DFT results

crystal & symmetry & system & experimental value & functional & remark & result \\
\hline
Ba2C12HF & P-6m2 & - & - & DFT-r2SCAN & - & bulk modulus 139 GPa \\
In4AlN5 & Cmc21 & (010) facet & - & r2SCAN+rVV10 & - & surface energy 1.77 J/m² \\
galena (PbS) & Fm-3m & - & density = 7.5 g/cm³ (cubic), cohesive energy = 570 kJ/mol (heats of formation) & r2SCAN+rVV10 & - & density 7.58 g/cm³; cohesive energy 3.76 eV/atom \\
Tl2HgS2 & C2/m & - & - & DFT-r2SCAN & - & net magnetic moment 0.00 μB per atom \\
NaCd2InS4 & I-42m & - & - & DFT-HSE06 & - & computed band gap 2.52 eV \\
MgAg3 & P63/mmc & - & - & DFT-r2SCAN & - & net magnetic moment 0.00 μB per atom \\
ThHf3Zr4O16 & I-4m2 & start: r²SCAN, carriers: holes & - & G0W0 from r2SCAN, with spin-orbit coupling where it matters, averaged at 300 K, over all directions & - & mean hole mass by G0W0 3.80 mₑ \\
CsAgSiTe3 & P2221 & - & - & DFT-r2SCAN & - & computed least direct gap 1.24 eV \\
PO2 & R3m & - & - & DFT-r2SCAN & - & volume 15.0 Å³ per atom \\
orthorhombic bismuth triborate & - & - & BiB3O6 (C2): volume = 11.13 Å³/atom (diffraction) & DFT-r2SCAN & - & volume 8.8 Å³ per atom \\
Bi3Ti3O11 & P2/c & (100) surface & - & DFT-r2SCAN & - & surface energy 0.73 J/m² \\
Na2InAlSn4 & Cc & - & - & DFT-HSE06 & - & computed least direct gap 0.85 eV \\
calcite-type gallium borate & - & temperature: 300 & - & DFT-HSE06 & - & lattice thermal conductivity in its best direction at 300 K by the Boltzmann equation in HSE06 15.87 W/(m K); mean lattice thermal conductivity with one isotope of each element at 300 K by the Boltzmann equation in HSE06 15.92 W/(m K); share of the heat-carrying phonons' scattering that is by four-phonon collisions at 300 K by the Boltzmann equation in HSE06 3.0 %; free path beyond which half of the heat is carried at 300 K by the Boltzmann equation in HSE06 35.1 nm; lattice thermal conductivity along a at 300 K by the Boltzmann equation in HSE06 15.51 W/(m K); lattice thermal conductivity along b at 300 K by the Boltzmann equation in HSE06 15.51 W/(m K) \\
MgZn4S5 & I-4 & (130) surface & - & DFT-r2SCAN & - & surface energy 0.69 J/m² \\
CsPbAs & P63mc & - & - & DFT-HSE06 & - & computed least direct gap 0.89 eV \\
Ni2(SeO3)Cl2 & Pnma & - & - & r2SCAN+U & - & shear modulus 38 GPa; Young's modulus 96 GPa \\
Cd2Si3Se4S4 & P-4 & - & - & DFT-r2SCAN & - & density 3.83 g/cm³; energy above competing phases 45 meV/atom; cohesive energy 3.59 eV/atom \\
Sr4Dy4AgCu2AuTe6Se6 & Pm & - & - & r2SCAN+rVV10 & 4f moments left out & net magnetic moment 0.00 μB per atom \\
K2Sn2O3 & C2/m & - & - & a photodiode's simulation (drift-diffusion, with HSE06's gap and AMSET on r2SCAN's bands) & - & photodiode bandwidth 22.62 GHz; bandwidth-efficiency product 20.69 GHz; saturation current density 4011.7 A/cm²; quantum efficiency at 580 nm 91 % \\
Sn2WSe2 & P63/mmc & - & - & rev-vdW-DF2 & - & net magnetic moment 0.00 μB per atom \\
Cu2V2O7 & P21/c & - & - & r2SCAN+U & - & shear modulus 42 GPa; Young's modulus 107 GPa \\
BaFeN3 & Amm2 & - & - & DFT-r2SCAN & - & volume 17.0 Å³ per atom \\
SrZr2N3 & P-3m1 & - & - & phonons alone in r2SCAN, at 300 K & - & mean free path of electrons at 300 K in r2SCAN 4.9 nm \\
K6MgCl8 & Cmce & - & - & DFT-r2SCAN & - & net magnetic moment 0.00 μB per atom \\
Y9Sn4Se10 & Cmmm & - & - & DFT-r2SCAN & - & net magnetic moment 0.00 μB per atom \\
InGa3S4 & Pnma & - & - & r2SCAN+rVV10 & - & density 4.17 g/cm³; energy above competing phases 21 meV/atom; cohesive energy 3.74 eV/atom \\
Ga8As7N & F-43m & - & - & DFT-r2SCAN & - & net magnetic moment 0.00 μB per atom \\
K2ThS3 & C2/m & - & - & r2SCAN+rVV10 & - & volume 28.6 Å³ per atom \\
GaAlSi2As2 & P3m1 & temperature: 300 & - & Boltzmann equation in r2SCAN & - & mean lattice thermal conductivity in r2SCAN at 300 K 46.8 W/(m K); lattice thermal conductivity in its worst direction at 300 K by the Boltzmann equation in r2SCAN 34.19 W/(m K); ratio of the best direction's lattice thermal conductivity to the worst's at 300 K by the Boltzmann equation in r2SCAN 1.55; mean width of the phonons, as a share of their frequency, at 300 K by the Boltzmann equation in r2SCAN 0.33 %; share of the lattice thermal conductivity that is tunnelling between modes at 300 K by the Boltzmann equation in r2SCAN 0.30 % \\
Cu3In2CmO6 & C2/m & temperature: 300, grain: 50 & - & DFT-HSE06 & - & share of the heat-carrying phonons' scattering that is by four-phonon collisions at 300 K by the Boltzmann equation in HSE06 8.9 %; free path beyond which half of the heat is carried at 300 K by the Boltzmann equation in HSE06 56.4 nm; share of the lattice thermal conductivity in HSE06 at 300 K that is left in grains of 50 nm 50 % \\
Pd3SnO8 & P2/m & temperature: 300 & - & DFT-r2SCAN & - & lattice thermal conductivity along c at 300 K by the Boltzmann equation in r2SCAN 25.98 W/(m K) \\
TiTa2Te6 & P-31m & - & - & a learned potential, harmonic, on a structure that the potential relaxed and DFT didn't & - & lowest optical phonon at Γ (negative if imaginary) by a learned potential 58 cm⁻¹; highest phonon at Γ without the LO shift by a learned potential 270 cm⁻¹; lowest phonon among the waves that double the cell (negative if imaginary) by a learned potential 23 cm⁻¹; most imaginary phonon (negative, or 0 if there is none) by a learned potential -15 cm⁻¹; top of the phonon spectrum by a learned potential 273 cm⁻¹ \\